Crystal & Space group & Method & Volume [A^3/atom] & observed \\
\hline
K2Mn2(SeO3)3 & R3m, no. 160 & r2SCAN+U & 15.3 & - \\
MgV2O6 & I4/mmm & PBE & 28.2 & MgV2O6 (C2/m): volume 11.28 Å³/atom (diffraction) \\
Ba2CoPtO6 & P-3m1 & r2SCAN & 14.1 & - \\
Co3OF5 & P1, no. 1 & PBE+U & 11.8 & - \\
BiSb(BO3)2 & Pc, no. 7 & r2SCAN & 13.4 & - \\
Mn2Fe2RhZn & P4/nmm, no. 129 & r2SCAN & 13.2 & - \\
HfBe3B2 & P6/mmm, no. 191 & r2SCAN & 9.0 & - \\
NaLiB2O4 & P21/c, no. 14 & r2SCAN+rVV10 & 9.6 & - \\
AgRuF7 & P63mc & r2SCAN+rVV10 & 16.4 & AgRuF7 (P21/c): volume 14.41 Å³/atom (diffraction) \\
manganese ditelluride & R-3m, no. 166 & r2SCAN & 28.1 & MnTe2 (Pa-3): volume 27.89 Å³/atom (diffraction) \\
Li2AuTaTe4 & I222, no. 23 & r2SCAN+rVV10 & 28.9 & - \\
CsRbO & F-43m, no. 216 & r2SCAN & 33.6 & - \\
Mg3SbAs & P63mc, no. 186 & r2SCAN+rVV10 & 26.3 & - \\
MgAs2O6 & P-31m, no. 162 & r2SCAN & 10.0 & - \\
Cs6Ni2O7 & C2/m & r2SCAN & 23.4 & - \\
Lu3FeIr5 & Imma & LDA & 16.2 & - \\